Computed values

ZrTaN2 in P-6m2; DFT-PBE; ΔHf: -1.4 eV atom⁻¹
TiAgGa₂ in I-4m2; PET-OMat-S (machine-learned potential); mean atomic volume: 17 A^3/atom
InGa3Sb4 in P-43m; DFT-PBEsol; bulk modulus: 49 GPa
SrHgO₂ in R-3m; DFT-r2SCAN; lowest Γ-point phonon frequency excluding acoustic modes (imaginary reported as negative): 91.96 cm-1
cubic Laves phase NaPt₂; WC; mean atomic volume: 18 A^3/atom [experiment: volume = 17.45 Å³/atom (diffraction)]
NaP₃ in R-3m; DFT (LDA); mean atomic volume: 28 A^3/atom
ZnO, 12 GPa; HSE06@PBE; computed Eg: 2.8 eV [experiment: ZnO (hexagonal, P63mc) at ambient pressure: band gap = 3.35 eV]
AlAs, 4 GPa; PBE+D3; electron band mass: 0.31 mₑ [experiment: AlAs (zincblende, F-43m) at ambient pressure: electron mass = 0.35 m_e (300 K)]